Computed values

magnesium telluride (MgTe) (No. 216) by B1WC -> calculated energy band gap 3.23 eV; vs experiment: band gap 3.6 eV
PoAlGaS₄ (No. 82) by r2SCAN -> formation energy per atom -0.78 eV atom⁻¹
strontium gallium sulfide (SrGa₂S₄) (No. 97) by r2SCAN -> calculated density 3.543 g cm⁻³, mean NN distance 2.414 angstrom, unit cell dimension a 7.462 angstrom, c 5.981 angstrom, average Ga-site bond length (4 nearest neighbors) 2.288 angstrom
strontium metavanadate (SrV₂O₆) (No. 12), at 6 GPa by r2SCAN -> longest center-to-vertex distance in the O coordination polyhedron 2.062 angstrom, (V − V0)/V0 -6.707 %
Ba2AgCu (R3m), -3% biaxial strain in the (11-20) plane, other dimensions held by MACE-MPA-0 (machine-learned potential) (remark: without LO-TO splitting) -> maximum zone-center phonon frequency (no LO-TO splitting) 137 1/cm
CsCaCO3F (P-6m2) by SevenNet-0 (machine-learned potential) -> lowest Γ-point phonon frequency excluding acoustic modes (imaginary reported as negative) -135.2 1/cm
CaCuAs (calcium copper arsenide) (No. 194) by r2SCAN (remark: doubtful: the gap is so narrow that the bands may be crossed or inverted) -> calculated minimum direct band gap 0.899 eV
h-magnesia, +1.5% biaxial strain in the (11-20) plane, other dimensions held by MACE-MPA-0 (machine-learned potential) -> strain energy Es 4.263 meV per atom, mean in-plane stress (negative in compression) 3.897 GPa
cadmium carbodiimide (CdCN₂) (No. 166), -1.5% biaxial strain in the (11-20) plane by r2SCAN -> c 14.37 angstrom, calculated density 4.810 g cm⁻³, mean NN distance 1.508 angstrom, shortest Cd–X distance (X in the first shell) 2.345 angstrom, longest center-to-vertex distance in the Cd coordination polyhedron 2.374 angstrom, strain perpendicular to the (112̄0) plane 1.876 %; vs experiment: unstrained CdCN2 (R-3m): a = 3.532, c = 14.555 Å (diffraction)
Ba2YZrO6 (C2/m) by r2SCAN -> lowest Γ-point phonon frequency excluding acoustic modes (imaginary reported as negative) 41.13 1/cm
intermetallic Ta₅W (No. 123) by PBEsol (remark: without LO-TO splitting) -> maximum zone-center phonon frequency (no LO-TO splitting) 181 1/cm
cubic BZO (No. 221) by LDA -> relative permittivity εr (electronic contribution, averaged over directions) 4.918, polarization-averaged long-wavelength refractive index 2.218, refractive index difference ne − no 0.000; vs experiment: electronic permittivity 4
intermetallic ZrAg₅ (No. 189) by PBEsol -> ρλ perpendicular to the c-axis 10.43 10⁻¹⁶ Ω m², ρ × λ parallel to the c axis 14.68 10⁻¹⁶ Ω m², VRH Poisson's ratio 0.354, polycrystalline P-wave velocity 4.204 km/s, polycrystalline transverse sound velocity 2.001 km/s, θD from the mean sound velocity 258.6 K
thortveitite (Sc2Si2O7) (C2/m), -1.2% biaxial strain in the (001) plane by HSE06 -> calculated energy band gap 6.45 eV
GaAl₂N₃ (gallium aluminum nitride) (No. 44), at 5 GPa by HSE06 -> calculated minimum direct band gap 4.625 eV; vs experiment: GaAl2N3 (alloy, P63mc): band gap 4.87 eV (film, optical transmittance and reflectance)
V₃InO₆ (vanadium indium oxide) (No. 146) by LDA (remark: doubtful: it includes the strain energy of another functional's geometry) -> formation energy per atom -2.33 eV atom⁻¹